{"formula": "NbZrGe2As2", "sg": "P4mm", "xc": "HSE06", "ΔEf [eV per atom]": -0.71}
{"formula": "delafossite CuAlO2", "sg": "R-3m", "xc": "MACE-MPA-0 (machine-learned potential)", "ΔEf [eV per atom]": -2.21}
{"formula": "Na2ScO6I", "sg": "R-3", "xc": "rVV10", "ΔEf [eV per atom]": -1.82}
{"formula": "La4SiGeS2", "sg": "I-4m2", "xc": "PBEsol", "ΔEf [eV per atom]": -1.49}
{"formula": "TaNbRu6", "sg": "P4/mmm", "xc": "BEEF-vdW", "ΔEf [eV per atom]": -0.17}
{"formula": "LuPtP", "sg": "P-6m2", "xc": "PBEsol", "ΔEf [eV per atom]": -1.32}
{"formula": "Mn2FeIn", "sg": "F-43m", "xc": "PET-OMat-S (machine-learned potential)", "remark": "not the ground state", "ΔEf [eV per atom]": 0.26}
{"formula": "Cu3SbS4", "sg": "P-43m", "xc": "SevenNet-0 (machine-learned potential)", "ΔEf [eV per atom]": -0.24, "experimental value": "Cu3SbS4 (I-42m): formation enthalpy -248 kJ/mol (powder, 298 K, EMF)"}
{"formula": "GaB2As2Sb", "sg": "Imm2", "xc": "PBEsol", "ΔEf [eV per atom]": 0.15}
{"formula": "Ag2Cu2TiS4", "sg": "I-42m", "xc": "r2SCAN", "ΔEf [eV per atom]": -0.70}
{"formula": "Ta2CN", "sg": "Cmc21", "xc": "PET-OMAD-S (machine-learned potential)", "ΔEf [eV per atom]": -0.86}
{"formula": "Ta8Ge3C", "sg": "P422", "xc": "r2SCAN+rVV10", "ΔEf [eV per atom]": -0.25}